Calculated properties

[DFT-PBEsol] trigonal AlIn2P2Sb (space group P3m1): volume = 26.4 A^3/atom
[DFT (LDA)] tetragonal HfZr2CN2 (space group I4/mmm): volume = 11.8 A^3/atom
[PET-OMAD-S (machine-learned potential)] copper (Cu), 6 GPa: volume = 10.9 A^3/atom; vs lab value: Cu (Fm-3m) at ambient pressure: volume = 11.81 Å³/atom (diffraction)
[DFT-PBE] cubic intermetallic AuCuIn (space group F-43m): volume = 21.0 A^3/atom